With r2SCAN+rVV10, we obtain for Ge1 Hg1 K2 Te4(100) [I-42m] an ionization potential (IP) of 5.4 eV. With r2SCAN+rVV10, we obtain for Ag1 Rb1 Se4(001) [P212121] an ionization potential (IP) of 4.4 eV. With r²SCAN, we obtain for ordered Sr1.5Ca0.5SiO4(310) [C2/c] an ionization potential (IP) of 5.0 eV. With r2SCAN+U+rVV10, we obtain for Cu1 F6 Li3(11-20) [R-3] an ionization potential (IP) of 8.3 eV. With r²SCAN, we obtain for β-Y2Si2O7(110) [C2/m] an ionization potential (IP) of 6.5 eV. With r²SCAN, we obtain for zincblende BeO(110) an ionization potential (IP) of 7.5 eV. With r2SCAN+rVV10, we obtain for cubic ZnS(110) an ionization potential (IP) of 6.3 eV. When the (110) surface of ZnS (F-43m) is measured, the ionisation energy is 7.5 eV ((110) face, photoemission). Calculations on Mg4 O7 Te1(110) [F-43m] with r²SCAN yield an ionization potential (IP) of 3.6 eV. Calculations on As1 Ho1 Se1(100) [Pnma] with r²SCAN (remark: 4f levels left out) yield an ionization potential (IP) of 5.8 eV. With r2SCAN+rVV10, we obtain for the (210) surface of Li2CdSnSe4 [Pna21] an ionization potential (IP) of 5.8 eV. With r2SCAN+rVV10, we obtain for Cu1 Na2 Sb1(100) [Cmcm] an ionization potential (IP) of 2.6 eV. Calculations on the (11-1) surface of BiCuW2O8 [C2/m] with r2SCAN+rVV10 yield an ionization potential (IP) of 6.3 eV.